Simulation summary

LiCa2AgCl6 (space group R3), +2% biaxial strain in the (0001) plane / DFT-r2SCAN / atomic volume 24.9 Å^3/atom
tetragonal ScPt₆Zn (space group P4/mmm, tetragonal) / SevenNet-l3i5 (machine-learned potential) / atomic volume 15.7 Å^3/atom
orthorhombic HfZr₂Pt₄Ge₄ (space group Immm, orthorhombic), at 8 GPa / DFT-PBEsol (remark: doubtful: the average over energy may be far from the value at the Fermi level itself, and can even change the other way) / DOS within ~0.4 eV of EF 0.335 states/eV per atom
B35 FeGe, +2.4% uniaxial strain along [11-20], other dimensions held / DFT-r2SCAN (remark: doubtful) / elastic strain energy 6.082 meV/atom / uniaxial stress σ (positive in tension) 5.311 GPa
rhombohedral Au₂AgSn₄ (space group R3̄m, rhombohedral) / DFT-r2SCAN / K0 75 GPa
orthorhombic Cs₂MgSi (space group Cmcm, orthorhombic) / PBEsol+D3(BJ) (remark: doubtful: it includes the strain energy of another functional's geometry) / E_form 0.03 eV/atom
pyrite-type IrO₂ / DFT-HSE06 / K0 346 GPa
MgGeO₃ ilmenite / r2SCAN+rVV10 / CBM effective mass 0.35 m_0
orthorhombic WRu (space group Pmma, orthorhombic) / PET-OMat-S (machine-learned potential) / E_form 0.07 eV/atom
orthorhombic B₂PN (space group Amm2, orthorhombic) / r2SCAN+rVV10 / lattice constant a 2.828 Å / cell length b 6.965 Å / cell length c 5.029 Å / ρ 2.233 g/cm³ / mean nearest-neighbor separation 1.556 Å
orthorhombic Fe₂Pt₂Ni₃ (space group Cmmm, orthorhombic), -0.5% uniaxial strain along [100] / DFT-PBEsol / net magnetic moment μ 1.15 μB per atom
tetragonal ZrPt₈ (space group I4/mmm, tetragonal) / PET-OMat-S (machine-learned potential) / E_form -0.52 eV/atom
monoclinic In₅GaAs₂Sb₄ (space group Pm, monoclinic), +0.5% uniaxial strain along [010] / PET-OMAD-S (machine-learned potential) / elastic strain energy 0.085 meV/atom / uniaxial stress σ (positive in tension) 0.187 GPa
hexagonal InGaS₃ (space group P6₁, hexagonal) / M06-2X / calculated electronic band gap 5.76 eV; vs measured: band gap = 2.73 eV (imaging spectroscopic ellipsometry)
rock-salt SnSe (space group Fm-3m), started as Pmmn / MACE-MPA-0 (machine-learned potential) (remark: doubtful: it includes the strain energy of another functional's geometry) / relative energy E_rel (reference: Cmcm structure) -6.63 meV/atom
tetragonal CoMo₂Ni₃GeSi₅ (space group P4mm, tetragonal) / DFT-PBEsol / atomic volume 12.4 Å^3/atom